DFT results

We ran DFT (r2SCAN) on a random solid solution of Zr5Si0.75Ir2.25 in P63/mcm, No. 193 and found that its cell volume per atom is 19.5 A^3/atom. When a random solid solution of CdTe0.886S0.114 in F-43m, No. 216 is calculated with r²SCAN+rVV10, the cell volume per atom is 33.3 A^3/atom. We ran r²SCAN+rVV10 on bismuth oxyiodate in Pca21, No. 29 and found that its cell volume per atom is 14.7 A^3/atom. Measurements on BiO(IO3) (Pca21) find a volume of 14.96 Å³/atom (296 K, diffraction). We ran r²SCAN+rVV10 on FeTaTe3 in P21/m, No. 11 and found that its cell volume per atom is 26.8 A^3/atom. As measured, FeTaTe3 (P21) has a volume of 25.28 Å³/atom (diffraction). When Ba2BiCoO6 in I4/mmm, No. 139 is calculated with DFT (r2SCAN), the cell volume per atom is 14.2 A^3/atom. When a random solid solution of ZnVFeO4 in Fd-3m, No. 227 is calculated with r²SCAN+U, the cell volume per atom is 10.7 A^3/atom. We ran DFT (r2SCAN) on Ta3S2 in Aem2, No. 39 and found that its cell volume per atom is 18.3 A^3/atom. As measured, it has a volume of 18.05 Å³/atom (diffraction). When tantalum trisulfide in C2/m, No. 12 is calculated with r²SCAN+rVV10, the cell volume per atom is 19.6 A^3/atom. In experiments on it, the volume is 19.46 Å³/atom (293 K, diffraction). We ran DFT (r2SCAN) on sulvanite Cu3NbSe4 in P-43m and found that its cell volume per atom is 22.7 A^3/atom. When a random solid solution of SnTe0.233As0.767 in Fm-3m, No. 225 is calculated with r²SCAN+rVV10 (remark: The cell didn't keep the structure that is given, since the atoms of one kind of site moved 0.17 Å together and it was strained by 5%, so its values are those of a distorted form), the cell volume per atom is 25.9 A^3/atom. We ran DFT (r2SCAN) on a random solid solution of Ti0.75Re0.25 in P63/mmc, No. 194 (remark: The cell didn't keep the structure that is given, since the atoms of one kind of site moved 0.41 Å together, its atoms lie 0.40 Å (rms) from their sites and it was strained by 11%, so its values are those of a distorted form) and found that its cell volume per atom is 16.1 A^3/atom. When C22H24O16Sm2 in P-1, No. 2 is calculated with r²SCAN+rVV10, the cell volume per atom is 9.7 A^3/atom. When a random solid solution of Cu2Si0.5Ge0.5Se3 in Cc, No. 9 is calculated with DFT (r2SCAN), the cell volume per atom is 21.1 A^3/atom. When a random solid solution of Cd0.25Zn0.75S in P63mc, No. 186 is calculated with r²SCAN+rVV10, the cell volume per atom is 20.7 A^3/atom. We ran DFT (r2SCAN) on a random solid solution of Zr0.938Cr0.062O2 in P21/c, No. 14 and found that its cell volume per atom is 11.7 A^3/atom. We ran r²SCAN+rVV10 on BaNi2 in P21/m, No. 11 and found that its cell volume per atom is 27.6 A^3/atom.